Computed values

With PBEsol, we obtain for Cd3Se2Te [Cmc2_1, no. 36] (-2% equibiaxial strain in (010)) a cell volume per atom of 29.4 Å³ per atom.

With PBEsol, we obtain for C15 HfV2 [Fd-3m, no. 227] a cell volume per atom of 15.7 Å³ per atom. Experiment gives it a volume of 16.97 Å³/atom (diffraction).

With PBEsol, we obtain for HfPtSi [Pnma] a cell volume per atom of 15.8 Å³ per atom. Experimentally, it has a volume of 15.91 Å³/atom (diffraction).

With PET-OMat-S (machine-learned potential), we obtain for KO [P-62m] a cell volume per atom of 18.9 Å³ per atom. Experiment gives KO (Cmce) a volume of 19.10 Å³/atom (diffraction).

Calculations on Sn2S2SeTe [P3m1] with PBE+D3(BJ) yield a cell volume per atom of 25.2 Å³ per atom.

With rigid-ion Morse (force field), we obtain for α-quartz GeO2 a cell volume per atom of 16.6 Å³ per atom. Experiment gives it a volume of 13.54 Å³/atom (298 K, diffraction).

Calculations on ordered TlGeCl1.5Br1.5 [P-4m2, no. 115] with LDA yield a cell volume per atom of 27.9 Å³ per atom.

With PBEsol, we obtain for intermetallic NiMn [P4/mmm, no. 123] a cell volume per atom of 11.0 Å³ per atom. When it is measured, the volume is 11.89 Å³/atom (diffraction).

Calculations on AsBr4Cu [C2/m, no. 12] (at 1.5 GPa) with PBE+D3 yield a cell volume per atom of 25.0 Å³ per atom.

Calculations on niobium arsenide (NbAs2) [I4/mmm, no. 139] with rev-vdW-DF2 yield a cell volume per atom of 17.2 Å³ per atom. Experimentally, NbAs2 (C2/m) has a volume of 18.01 Å³/atom (295 K, diffraction).

With MEAM (force field), we obtain for intermetallic ZrAg [R-3m, no. 166] a cell volume per atom of 20.3 Å³ per atom. In experiments on ZrAg (P4/nmm), the volume is 19.85 Å³/atom (diffraction).

Calculations on ordered AlP0.8Sb0.1As0.1 [Pm, no. 6] with PBE yield a cell volume per atom of 21.9 Å³ per atom.

With PBE, we obtain for O2PbSnTe [I4mm, no. 107] a cell volume per atom of 21.1 Å³ per atom.

Calculations on O3SiZn [C2/m, no. 12] (-0.8% equibiaxial strain in (010)) with rigid-ion Morse (force field) (remark: doubtful: it relaxed to a cell whose proportions differ from the given one's by over 8%) yield a cell volume per atom of 10.7 Å³ per atom. Experimentally, unstrained O3SiZn (C2/c) has a volume of 11.05 Å³/atom (diffraction).

Calculations on ordered CuI0.25Cl0.75 [P-43m, no. 215] (-3% equibiaxial strain in (111)) with r2SCAN yield a cell volume per atom of 20.6 Å³ per atom.

Calculations on tungsten oxide (WO3) [P-42_1m, no. 113] (+1% strain applied along the [110] axis) with MACE-MPA-0 (machine-learned potential) yield a cell volume per atom of 14.5 Å³ per atom. In the lab, unstrained WO3 (P21/c) shows a volume of 13.24 Å³/atom (diffraction).

With PET-OMAD-S (machine-learned potential), we obtain for intermetallic PbBi [C2/m, no. 12] (-1% strain applied along the [100] axis) (remark: doubtful: it relaxed to a cell whose proportions differ from the given one's by over 8%) a cell volume per atom of 32.9 Å³ per atom.

Calculations on CoWSi2 [P4/mmm] with LDA yield a cell volume per atom of 12.1 Å³ per atom.

Calculations on intermetallic Ni3Fe [R-3m, no. 166] (-2% equibiaxial strain in (0001)) with SevenNet-0 (machine-learned potential) yield a cell volume per atom of 10.6 Å³ per atom. As measured, unstrained Ni3Fe (Pm-3m) has a volume of 11.14 Å³/atom (diffraction).

With LDA, we obtain for tin lead silicide (SnPbSi) [C2/m, no. 12] a cell volume per atom of 26.1 Å³ per atom.

Calculations on ordered AlP0.5As0.5 [P3m1, no. 156] with PBE yield a cell volume per atom of 22.2 Å³ per atom.

With r2SCAN, we obtain for 6H-ZnS [P63mc] a cell volume per atom of 19.6 Å³ per atom. As measured, ZnS (4-layer polytype, P63mc) has a volume of 19.81 Å³/atom (diffraction).

With PBE, we obtain for ordered Ga0.2Al0.8P0.2As0.8 [R3m, no. 160] (+1% equibiaxial strain in (0001)) a cell volume per atom of 23.3 Å³ per atom.

With r2SCAN, we obtain for FeB-type SiTi [Pnma, no. 62] (-1.6% strain applied along the [010] axis) a cell volume per atom of 14.7 Å³ per atom.